Within PBE+D3(BJ), a sheet of SbAsP2 in P1, No. 1 (1L) (remark: doubtful) is found to have an E_vac − E_CBM of 3.30 eV.

Within DFT (PBE), a (1 0 0) slab of NaLaTi2O6 (sodium lanthanum titanate) in I-42m, No. 121 (t_film = 5.5 Å) is found to have an E_vac − E_CBM of 2.39 eV.

A sheet of WTe2 (tungsten telluride) was studied in r²SCAN+rVV10, where its E_vac − E_CBM equals 3.48 eV.

an antifluorite lithia(1 1 0) slab (t_film = 8.2 Å) was studied in HSE06@PBE, where its E_vac − E_CBM equals 1.34 eV.

Within rev-vdW-DF2, a tetragonal Cu2BaS2(1 0 0) slab (t_film = 5.8 Å) is found to have an E_vac − E_CBM of 3.68 eV.

Within DFT (PBEsol), the (11-20) surface of MgCdZn2S4 in P3m1 (3.9 Å film) is found to have an E_vac − E_CBM of 3.48 eV.

a ZnHgCdTe3(0 1 0) slab in Imm2, No. 44 (t_film = 6.7 Å) was studied in DFT (LDA), where its E_vac − E_CBM equals 3.97 eV.

Within DFT (PBE), the (111) surface of diamond cubic Si in Fd-3m (9.4 Å film, hydrogen-capped) is found to have an E_vac − E_CBM of 3.70 eV.

Within DFT (LDA), a sheet of Hf3S5Te in R3, No. 146 (2 ML) (remark: doubtful) is found to have an E_vac − E_CBM of 5.30 eV.

Within DFT (PBEsol), the (11-20) surface of GeSiCSn in R3m (7.5 Å film) is found to have an E_vac − E_CBM of 4.42 eV.

A neutral Sn vacancy (site 2 of 2) in a sheet of Sn3PbO4 (32-atom cell) was studied in HSE06@PBE (remark: doubtful), where its E_vac − E_CBM equals 4.15 eV.

Within HSE06@PBE, the (11-20) surface of InAlN2 in P3m1 (5.0 Å film) is found to have an E_vac − E_CBM of 4.17 eV.

Within HSE06@PBE, a sheet of MoW2S3Se3 in Cm, No. 8 (2 ML) (remark: doubtful) is found to have an E_vac − E_CBM of 3.69 eV.

The (111) surface of Cu2O in Pn-3m (7.3 Å film) was studied in hybrid DFT (HSE06), where its E_vac − E_CBM equals 3.73 eV. In experiments on Cu2O (cuprite, Pn-3m), the electron affinity is 3.2 eV.

Within vdW-DF2, a trigonal LN(11-20) slab (t_film = 5.2 Å) is found to have an E_vac − E_CBM of 3.78 eV. In experiments on LiNbO3 (R3c), the electron affinity is 1.5 eV.

an ordered Sn0.25Ge0.75(11-20) slab in R3m, No. 160 (10.6 Å slab, dangling bonds saturated with H) was studied in DFT (PBE), where its E_vac − E_CBM equals 4.03 eV.

an Al2B3N5(1 0 0) slab in C2, No. 5 (t_film = 9.4 Å) was studied in HSE06@PBE, where its E_vac − E_CBM equals 1.57 eV.

an In3PAs2(11-20) slab in P3m1, No. 156 (t_film = 4.3 Å) was studied in DFT (PBE), where its E_vac − E_CBM equals 3.57 eV.

Within hybrid DFT (HSE06), the (010) surface of SnHfS3 in Pnma (7.4 Å film) is found to have an E_vac − E_CBM of 4.12 eV.

A sheet of SiP (silicon phosphide) in C2/m, No. 12 (1L) was studied in rVV10, where its E_vac − E_CBM equals 4.04 eV.

Within DFT (LDA), an ordered Ga0.25Al0.75As(0 1 0) slab in Cm, No. 8 (t_film = 4.0 Å) is found to have an E_vac − E_CBM of 3.98 eV.

Within DFT (PBEsol), a Cd3SeS2(1 0 0) slab in Imm2, No. 44 (t_film = 4.2 Å) is found to have an E_vac − E_CBM of 3.86 eV.

A sheet of BiSb3Te6 in Pm, No. 6 (1L) was studied in DFT (LDA), where its E_vac − E_CBM equals 4.52 eV.

The (110) surface of YbH2 in Pnma (5.9 Å film) was studied in DFT (PBEsol) (remark: 4f levels left out), where its E_vac − E_CBM equals 1.79 eV.